Simulation summary

- tetragonal gadolinium niobate (space group I4_1/a), (0 0 1) slab, 8.3 Å thick film: N12 total magnetic moment per atom 1.2 μB per atom
- rhombohedral NiAu4Sn10 (space group R-3m), (0001) slab, 19.9 Å thick film: WC (remark: doubtful: it includes the strain energy of another functional's geometry) surface energy γ 0.5 J/m2
- monoclinic CaIrO4 (space group P2_1/c): GGA-PBEsol lowest zone-centre optic mode frequency (negative when imaginary) -31.01 cm^-1
- rhombohedral Sn2Ge3SiN8 (space group R3m), neutral V_Ge defect, supercell size: 28 atoms: HISS calculated largest eigenvalue gap in the neighborhood of the Fermi level 0.677 eV, calculated energy gap between occupied and unoccupied states 0.677 eV, total spin moment per cell 4 Bohr magnetons, maximum spin magnetic moment on a single atom 0.664 Bohr magnetons
- tetragonal CuGa2AsS2 (space group I-4m2), In_Ga defect, substituted fraction x = 1/10: HSE (remark: doubtful) calculated largest eigenvalue gap in the neighborhood of the Fermi level 1.145 eV
- CdGa2Se2Te2 (space group P1): HSE calculated largest eigenvalue gap in the neighborhood of the Fermi level 2.017 eV, calculated energy gap between occupied and unoccupied states 2.017 eV
- rhombohedral Au3Sb2 (space group R-3m), (11-20) slab, 5.9 Å thick film: HSE calculated VBM–CBM gap 0.0 eV
- Ir4Ni (space group C2/m), Cu substituting for Ir, 1 in 24: HSEsol density of states N(E) averaged over approximately EF ± 0.4 eV 0.824 states/eV per atom
- Hf4GaAsN2 (space group P-6m2), neutral Hf interstitial, 32-atom cell: r²SCAN (remark: doubtful) density of states N(E) averaged over approximately EF ± 0.4 eV 0.332 states/eV per atom
- monoclinic Ba8Ag2AsP (space group C2/m): PET-MAD-S 1.6 (machine-learned potential) E_f -0.6 eV atom⁻¹
- CaHfO3 (space group Imma), neutral Hf vacancy, 30-atom cell, from the pure elements: HSE (remark: doubtful: it includes the strain energy of another functional's geometry) energy of formation 19.2 eV
- WSSe, Sb_W defect (next to 4 S and 2 Se) in a sheet, 25% Sb doping: HSE (remark: doubtful: the k-mesh, or the interpolation on it, may be too coarse) work function Φ 5.3 eV
- Heusler NbCo2Al (space group Fm-3m): r²SCAN+rVV10 density of states N(E) averaged over approximately EF ± 0.4 eV 0.245 states/eV per atom, electron spin polarization in an energy window around EF 89.87 %, maximum spin magnetic moment on a single atom 1.186 Bohr magnetons; vs lab value: ordered moment = 0.67 μB (for Co)
- rhombohedral Sr4N2BrI (space group R-3m), neutral V_Sr defect (site 2 of 2), supercell size: 32 atoms: HSE calculated largest eigenvalue gap in the neighborhood of the Fermi level 1.271 eV, calculated energy gap between occupied and unoccupied states 0.050 eV, total spin moment per cell 2 Bohr magnetons, maximum spin magnetic moment on a single atom 0.631 Bohr magnetons
- C16N8H48Br3Cl (space group P1): HSE (remark: doubtful: it includes the strain energy of another functional's geometry) C4N2H12Br–C4N2H12Cl mixing energy (P21/c endmembers as reference) 0.176 meV per atom
- FeOsAl4 (space group Pmc21): HISS total magnetic moment per atom 0.4 μB per atom
- Ta7Mo (space group P2/m), neutral Ta-on-Mo antisite, 32-atom cell: HSE12s density of states N(E) averaged over approximately EF ± 0.4 eV 1.011 states/eV per atom
- tetragonal Ba3Cu2O6 (space group I4/mmm), (1 0 1) slab, 11.5 Å thick film: optPBE-vdW work function Φ 4.7 eV
- K2NaRhH6 (space group P-3m1), neutral K interstitial, 30-atom cell, from the pure elements: r²SCAN energy of formation 1.4 eV
- orthorhombic NiCo2Ge2 (space group Pmma), As_Ge defect (9-fold site), substituted fraction x = 1/12: r²SCAN substitution energy E_sub 0.1 eV
- orthorhombic CdZn3S2Se2 (space group Amm2): GGA-PBEsol E_f -0.7 eV atom⁻¹
- monoclinic GaAl5P3As3 (space group Pm), neutral P_As defect (site 2 of 3), 24-atom host supercell, chemical potentials taken from the elemental phases: PBEsol+D3(BJ) (remark: doubtful: it includes the strain energy of another functional's geometry) energy of formation -0.3 eV
- orthorhombic Bi2Sb2S3Se3 (space group Pmc2_1), 2D sheet, 2 ML: rVV10 (remark: doubtful) ionization potential 5.6 eV
- tetragonal BaPdN (space group P4_2/mmc), C_N defect, substituted fraction x = 1/8: HSEsol density of states N(E) averaged over approximately EF ± 0.4 eV 0.340 states/eV per atom